Computed values

PdZrSi2 in Pmc2_1, orthorhombic by PBE => calculated band gap 0.0 eV
WSb2 in Pnnm, orthorhombic by PBEsol => density 10.55 g/cm³, mean distance to the nearest neighbour 2.740 Å, lattice constant a 6.432 Å, lattice constant b 6.974 Å, lattice constant c 3.000 Å, mean distance from the W site to its 6 nearest neighbours 2.749 Å
rock-salt NaF in Fm-3m, -1% uniaxial strain along [110] by vdW-DF-cx (remark: without LO-TO splitting) => highest zone-center phonon frequency 235 cm-1; vs expt.: unstrained NaF (Fm-3m): highest zone-centre phonon = 250.5 cm⁻¹
titanium dioxide-II in Pbcn, orthorhombic, +1% biaxial strain in the (010) plane, other dimensions held by GFN1-xTB (tight binding) => energy relative to the unstrained cell 1.996 meV/atom, mean in-plane stress, positive in tension 3.434 GPa
Al2GaSc4N7 in R3m, rhombohedral by PET-OMat-S+D3(BJ) (machine-learned potential) => bulk modulus 219 GPa
Ga2InP3 in P6_3mc, hexagonal by PBEsol => elastic constant C33 169.5 GPa, elastic constant C44 34.85 GPa, Poisson's ratio (Hill average) 0.264, Vickers hardness (empirical estimate) 6.468 GPa, longitudinal speed of sound in a polycrystal 5.506 km/s, transverse speed of sound in a polycrystal 3.118 km/s
CdSbAlS4 in I-4, tetragonal, at 3 GPa by HSE06@PBE => calculated band gap 0.6 eV
WTaCN in R3m, rhombohedral by MACE-MPA-0 (machine-learned potential) => formation energy -0.5 eV/atom
rock-salt TiC in Fm-3m, at 3 GPa by MEAM (force field) (remark: without LO-TO splitting) => highest zone-center phonon frequency 692 cm-1
ordered AlW0.5Mo0.5 in C2/m, monoclinic, +1% biaxial strain in the (001) plane by PET-MAD-S 1.6 (machine-learned potential) => energy relative to the unstrained cell 3.797 meV/atom, mean in-plane stress, positive in tension 3.898 GPa
PdPt3Si4 in Pm, monoclinic by r2SCAN => calculated band gap 0.0 eV
Nb2SSe3, sheet, on the lattice of Re2SSe3 by PBEsol => mean distance to the nearest neighbour 2.502 Å, height between the outermost atoms 3.589 Å, mean distance from the Nb site to its first shell of neighbours 2.702 Å
3R-tungsten disulfide in R3m, rhombohedral, -2.25% biaxial strain in the (0001) plane, other dimensions held by PBE+D3(BJ) => calculated smallest direct gap 2.276 eV; vs expt.: unstrained WS2 (3R, R3m): smallest direct gap = 2.06 eV (77 K, A exciton transition energy, exciton binding not added)
ScTeCl, nanosheet, -1% uniaxial strain along a shortest lattice vector by r2SCAN => calculated band gap 2.3 eV
CoIrSi4 in R-3m, rhombohedral, at 2 GPa by PBEsol => density of states within about 0.2 eV of the Fermi level 0.329 states/eV per atom
FeTl2MgF7 in Imma, orthorhombic by PBE+U => largest spin moment on one atom 4.430 μB